Simulation summary

* TeO2 (Fm-3m, #225): HSE06 computed smallest valence-to-conduction band separation at the same k-point 3.66 eV, density 7.14 g cm⁻³, energy relative to the most stable decomposition products 507 meV/atom [measured: TeO2 (alpha-TeO2 (paratellurite), P41212): smallest direct gap 3.79 eV (powder, diffuse reflectance spectroscopy); TeO2 (α (paratellurite), P41212): density 6 g/cm³ (single crystal)]
* Ca2Ru2O7 (Fd-3m): HSE06 computed smallest valence-to-conduction band separation at the same k-point 0.85 eV
* SeO2 (P21, #4): HSE06 computed smallest valence-to-conduction band separation at the same k-point 4.60 eV, bandgap calculated with spin–orbit coupling (SOC) 4.37 eV
* AuScO2 (R-3m): HSE06 computed smallest valence-to-conduction band separation at the same k-point 2.95 eV, bandgap calculated with spin–orbit coupling (SOC) 2.70 eV
* GeO2 (Pbca, #61): HSEsol computed smallest valence-to-conduction band separation at the same k-point 4.41 eV, density 6.14 g cm⁻³, energy relative to the most stable decomposition products 63 meV/atom [measured: GeO2 (phase not stated): density 4.25 g/cm³; GeO2 (rutile, P42/mnm): band gap 4.68 eV]
* RbKAuSb (Pmmn, #59): HSE06 computed smallest valence-to-conduction band separation at the same k-point 1.54 eV, bandgap calculated with spin–orbit coupling (SOC) 1.47 eV
* CuZnTiO4 (Imma): r²SCAN computed smallest valence-to-conduction band separation at the same k-point 1.28 eV
* NbVO4 (P2/c, #13): r2SCANh computed smallest valence-to-conduction band separation at the same k-point 2.21 eV, density 5.32 g cm⁻³, energy relative to the most stable decomposition products -44 meV/atom
* Li6C3Cl2 (Pbca, #61): HSE06 computed smallest valence-to-conduction band separation at the same k-point 3.47 eV, density 1.71 g cm⁻³, energy relative to the most stable decomposition products 34 meV/atom
* Tl4CaTe3 (I4/mcm, #140): HSE06 computed smallest valence-to-conduction band separation at the same k-point 0.97 eV
* IrPTe (P213): HSE06 computed smallest valence-to-conduction band separation at the same k-point 2.23 eV
* Ag3InO6 (R-3m, #166): r²SCAN computed smallest valence-to-conduction band separation at the same k-point 1.27 eV